Simulation summary

We ran r²SCANh on Al2AgLiSe4 [I-4] and found that its V/N is 23.7 Å³/atom.
We ran r2SCAN on GaInSe3 [Cc] and found that its V/N is 27.5 Å³/atom.
When Ag3AuSn4Sb4 [P-43m] is calculated with HISS, the V/N is 26.4 Å³/atom.
When SnCr2Nb6 [Imm2] is calculated with r2SCAN, the V/N is 16.9 Å³/atom.
We ran PBEsol on ZnAu3Y3Mg2 [Amm2] and found that its V/N is 21.3 Å³/atom.
We ran r2SCAN on NaO3 [Imm2] and found that its V/N is 12.3 Å³/atom. When NaO3 (Imm2) is measured, the volume is 13.33 Å³/atom (diffraction).
When ordered Mn2CoSi0.5Ge0.5 [P-4m2] is calculated with PBEsol, the V/N is 11.0 Å³/atom.
When Tl4Pd8PtNi3 [I4/mmm] is calculated with MACE-MPA-0 (machine-learned potential), the V/N is 16.5 Å³/atom.
We ran r2SCAN on Al2IrLa [Cmcm] and found that its V/N is 20.9 Å³/atom.
We ran LDA on InCs3Br4 [I4/mmm] and found that its V/N is 39.5 Å³/atom.
When ordered In0.2Ga0.2Al0.6As [Cm] is calculated with PBEsol, the V/N is 23.8 Å³/atom.
When Ba3Lu4O9 [R32] is calculated with r2SCAN, the V/N is 16.3 Å³/atom. In the lab, Ba3Lu4O9 (R3) shows a volume of 16.24 Å³/atom (diffraction).
We ran r2SCAN on Ir3MoTi2Hf2 [F222] and found that its V/N is 16.2 Å³/atom.
We ran OFR2 on Pt2Ru [I4/mmm] and found that its V/N is 14.5 Å³/atom.
We ran HSE06 on Mo2Cr3C2 [C2/m] and found that its V/N is 10.2 Å³/atom.
When Al2PtCo [P21] is calculated with PET-OMat-S (machine-learned potential), the V/N is 13.6 Å³/atom.
When LaAu2AgAl2 [P-3m1] is calculated with r2SCAN, the V/N is 20.5 Å³/atom.
We ran r2SCAN on GaAl4As5 [I-4m2] and found that its V/N is 22.9 Å³/atom.
When FrLiHgSe2 [I-4m2] is calculated with PET-MAD-S 1.6 (machine-learned potential), the V/N is 30.3 Å³/atom.
We ran SevenNet-l3i5 (machine-learned potential) on Au9In3Bi2Sb [R3] and found that its V/N is 23.4 Å³/atom.
We ran PET-MAD-S 1.6 (machine-learned potential) on SnLa4Se3 [I4/mmm] and found that its V/N is 30.4 Å³/atom.
We ran PET-OMat-S (machine-learned potential) on Ga2Au2Ba [I4/mmm] and found that its V/N is 24.0 Å³/atom.
We ran MACE-MPA-0 (machine-learned potential) on pyrite-type SnN2 and found that its V/N is 12.1 Å³/atom.
We ran r2SCAN on ordered Cd0.25Mg0.25Hg0.5S0.75Se0.25 [Pm] and found that its V/N is 25.9 Å³/atom.
We ran r2SCAN on HMgOF [Pmn21] and found that its V/N is 8.6 Å³/atom. As measured, HMgOF (Pnma) has a volume of 9.10 Å³/atom (diffraction).
When Mn5Ga6 [Immm] is calculated with r2SCAN, the V/N is 14.6 Å³/atom.
We ran SevenNet-l3i5 (machine-learned potential) on CuRh3Sc4 [P4/mmm] and found that its V/N is 17.0 Å³/atom.
We ran r2SCAN on Pd2AsSe [P21/c] and found that its V/N is 18.2 Å³/atom.
When Ca4Pt3 [R-3m] is calculated with r2SCAN, the V/N is 23.8 Å³/atom.
When Au5MgCa [I-4m2] is calculated with r2SCAN, the V/N is 19.4 Å³/atom.
When YAsO [Imm2] is calculated with SevenNet-l3i5 (machine-learned potential), the V/N is 18.8 Å³/atom.
When ordered Cd0.8Hg0.2Se0.2Te0.8 [Cm] is calculated with Stillinger-Weber (force field), the V/N is 32.6 Å³/atom.